Crystal, Space group, System, Functional, Remark, Result, measured
monoclinic AlGaInO₆Sc, Cm, uniaxial strain ∥ [010]: -1.5%, GGA-PBE, -, calculated smallest direct gap 2.175 eV, -
tetragonal BaF₆Rb₂Zn, P4/mmm, -, LDA, -, shear modulus (Hill average) 14.62 GPa; Young's modulus (Hill average) 40.28 GPa; elastic constant C11 122.8 GPa; elastic constant C12 20.43 GPa; elastic constant C13 20.19 GPa, -
rhombohedral Mo₂Nb₂W, R3̄m, "(0001) biaxial strain, ε = -2%", GGA-PBEsol, -, "density of states within about 0.2 eV of the Fermi level 0.527 states/eV per atom; mean in-plane stress, positive in tension -6.663 GPa", -
monoclinic MoSe₅Te₃W₃, Pm, -, r²SCAN, doubtful: it includes the strain energy of another functional's geometry, energy of formation -0.40 eV per atom, -
rhombohedral FeS (iron(II) sulfide), R3̄m, -, GGA-PBEsol, -, density of states within about 0.4 eV of the Fermi level 0.668 states/eV per atom; largest spin moment on one atom 2.651 μB, "FeS (hexagonal): ordered moment 4 μB (for Fe, neutron diffraction)"
La3AgGeS7, P63, -, r²SCAN, -, hole mass (harmonic mean over directions) 1.103 m_e, -
cubic Cl₃PSr₃, Pm3̄m, -, GGA-PBEsol, -, energy of formation -2.09 eV per atom, -
Ge2As2Te5, P-3m1, +1.5% uniaxial strain along [11-20], HSE06@PBE, "doubtful: the k-points may have missed a band edge, or a crossing of bands", calculated smallest direct gap 0.595 eV, -
cubic Cs₂SiF₆ (cesium hexafluorosilicate), Fm3̄m, -, GGA-PBEsol, -, lowest optical phonon at the zone centre (negative if imaginary) 62.71 cm⁻¹, -
CuPt-ordered AlAs₂Ga, -, -, PBE0@PBE, -, calculated band gap 2.21 eV, -
tetragonal Al₂BiLaO₆, I4̄2m, "(001) biaxial strain, ε = +1.5%", HSE06@PBE, -, calculated band gap 3.88 eV, -
trigonal GeSi, P3m1, "(0001) biaxial strain, ε = +1.2%", B3PW91, -, calculated band gap 1.47 eV, "Si0.5Ge0.5 (alloy, amorphous): optical gap 1.45 eV (film, hydrogenated a-Si,Ge:H, about 50 at.% Ge, glow discharge, Tauc plot)"
orthorhombic BiMnSn, Fmmm, -, r²SCAN, -, net moment 1.15 μB per atom, -
tetragonal Hg₂S₂SeZn, I4̄m2, -, HSE, -, calculated smallest direct gap 0.854 eV, -
trigonal Ga₄SSeTe₂, P3m1, -, r²SCAN+D3(BJ)-ATM+SOC, -, volume 26.9 Å³ per atom, -
CuGeO2, P4mm, at 1 GPa, LDA, -, calculated band gap 0.00 eV, -
monoclinic Br₂Cl₂GaK, C2/m, constrained to the TlGaCl₂Br₂ lattice, rev-vdW-DF2, -, mean distance to the nearest neighbour 2.600 Å; mean distance from the K site to its 10 nearest neighbours 3.467 Å, -
Fe7Pd, Im-3m, -, LAK, -, density of states within about 0.2 eV of the Fermi level 0.587 states/eV per atom; spin polarisation near the Fermi level -61.54 %; largest spin moment on one atom 3.070 μB, -
orthorhombic MgO₂Sr, Pnma, -, MACE-MPA-0 (machine-learned potential), -, energy of formation -2.75 eV per atom, -
monoclinic AlInN₂, Cm, "uniaxially strained by +3.6% along [010], zero transverse strain", HSE06@PBE, -, calculated band gap 2.09 eV, "Al0.5In0.5N (alloy, wurtzite, P63mc): optical gap 2.56 eV (film, sputtered on sapphire, degenerate n-type 10^20-10^21 cm-3, Burstein-Moss shifted)"
CGeTi₂ MAX phase, -, -, GGA-PBEsol, -, volume 13.0 Å³ per atom, -
α-LiAlO2, R-3m, +1% uniaxial strain along [0001], r²SCAN+D3(BJ), -, volume 7.9 Å³ per atom, unstrained LiAlO2 (P41212): volume 10.52 Å³/atom (diffraction)
CeMg, Pm-3m, +2.4% uniaxial strain along [001], PET-OMat-S (machine-learned potential), -, lowest optical phonon at the zone centre (negative if imaginary) 214.5 cm⁻¹, -
trigonal S₅Se₃Ta₂W₂, P3m1, -, rev-vdW-DF2, doubtful: it includes the strain energy of another functional's geometry, energy of formation -0.92 eV per atom, -
hexagonal LaLi₃Mn₂, P6/mmm, uniaxial strain ∥ [11̄00]: +2.4%, GGA-PBE, -, density of states within about 0.4 eV of the Fermi level 0.776 states/eV per atom; largest spin moment on one atom 3.579 μB, -
RuCoAl2, P4/mmm, at 3 GPa, GGA-PBEsol, -, lattice constant a 2.897 Å; lattice constant c 5.775 Å; density 7.332 g/cm³; mean distance to the nearest neighbour 2.491 Å; shortest distance from Al to its first shell of neighbours 2.477 Å; longest distance from Al to its first shell of neighbours 2.991 Å, -
tetragonal LaMg₂O₆Ta, P4/mmm, -, GGA-PBEsol, -, lowest optical phonon at the zone centre (negative if imaginary) -335.6 cm⁻¹, -
rhombohedral AsGaInP, R3m, -, revTPSS, -, calculated smallest direct gap 0.288 eV, -
tetragonal CoFeMn, I4mm, uniaxial strain ∥ [100]: -1%, MEAM (force field), -, volume 11.6 Å³ per atom, -
trigonal CdMg₄S₅, P3m1, -, GGA-PBEsol, -, volume 23.0 Å³ per atom, -
SbP (antimony phosphide), -, sheet, HSE06@PBE, "doubtful: the step to a band edge, which was taken from another method's bands, may not hold here", electron affinity 3.49 eV, -
cubic PtSiZr, F4̄3m, constrained to the TiPtSi lattice, GGA-PBE, -, shear modulus (Hill average) 76.64 GPa; Young's modulus (Hill average) 208.3 GPa; elastic constant C11 327.5 GPa; elastic constant C12 206.1 GPa; elastic constant C44 89.60 GPa, -